DFT results

rhombohedral perovskite lanthanum gallium oxide; HSE06 hybrid DFT; calculated least direct gap 5.73 eV [expt.: LaGaO3 (Pnma): band gap = 4.4 eV]
InIr3S6 (space group Pc); r2SCAN meta-GGA; formation energy -0.51 eV per atom